DFT results

At the rev-vdW-DF2 level, GeSb2Se2Te2 in R3m, #160 shows a calculated largest energy gap near the Fermi level of 0.251 eV and a calculated HOMO-LUMO gap of 0.251 eV.
At the PBE0 level, SnSi4C5 in P3m1, #156 shows a calculated largest energy gap near the Fermi level of 2.514 eV and a calculated HOMO-LUMO gap of 2.514 eV.
According to HSE06+D4, Al2PAs in R3m has a calculated largest energy gap near the Fermi level of 2.070 eV and a calculated HOMO-LUMO gap of 2.070 eV.
At the DFT-HSE06 level, a neutral native N interstitial in B6PN5 in P31m, #157 (supercell of 36 atoms) shows a calculated largest energy gap near the Fermi level of 2.304 eV, a calculated HOMO-LUMO gap of 1.372 eV, a M_tot per cell of 1 μ_B and a largest atomic spin magnetic moment of 0.260 μ_B.
According to DFT-HSE06, Sb incorporated on the Si sublattice in SiO2 in P6_322, #182 (8.33% Sb doping) has a calculated largest energy gap near the Fermi level of 3.097 eV, a calculated HOMO-LUMO gap of 1.788 eV, a M_tot per cell of 1 μ_B and a largest atomic spin magnetic moment of 0.256 μ_B. Measurements on undoped SiO2 (phase not stated) find a band gap of 9.0 eV (indirect).
According to HSE06@PBE, a neutral missing O atom (next to 3 Al and 1 Ga) in β-GaAlO3 (supercell of 30 atoms) has a calculated largest energy gap near the Fermi level of 3.837 eV and a calculated HOMO-LUMO gap of 3.837 eV. As measured, GaAlO3 (alloy, R-3c) has a band gap of 6.45 eV (film, XPS energy-loss onset).
According to mBJ, Sb substituting for Mg in CdMgO2 in P3m1 (1 in 9) has a calculated largest energy gap near the Fermi level of 1.913 eV and a calculated HOMO-LUMO gap of 0.000 eV.
At the AM05 level, a neutral missing As atom (next to 1 Ga and 3 In) in In3Ga2P3As2 in Cm, #8 (supercell of 30 atoms) shows a calculated largest energy gap near the Fermi level of 0.371 eV and a calculated HOMO-LUMO gap of 0.000 eV.
According to PBE+D3(BJ), P incorporated on the S sublattice (next to 3 W) in WMoS4 in P-6m2, #187 (substituted fraction x = 1/16) has a calculated largest energy gap near the Fermi level of 0.453 eV and a calculated HOMO-LUMO gap of 0.000 eV. As measured, undoped WMoS4 (alloy, P63/mmc) has a band gap of 1.4 eV (photoluminescence at ambient conditions).
At the DFT-PBEsol level, Ni substituting for Ti in Sr3HfTi2O9 in Cmmm (1 in 4) shows a calculated largest energy gap near the Fermi level of 1.131 eV and a calculated HOMO-LUMO gap of 0.478 eV.
According to DFT-PBEsol, In incorporated on the Zn sublattice (site 1 of 2) in 4H-ZnS (substituted fraction x = 1/16) (remark: doubtful: the moment doesn't fit the electron count, so bands are partly filled on this k-mesh) has a calculated largest energy gap near the Fermi level of 1.623 eV and a calculated HOMO-LUMO gap of 0.000 eV. Experiment gives undoped ZnS (4H, P63mc) a band gap of 3.85 eV.
According to DFT-r2SCAN, ScAl2N3 in P6_3mc, #186 has a calculated largest energy gap near the Fermi level of 3.600 eV and a calculated HOMO-LUMO gap of 3.600 eV.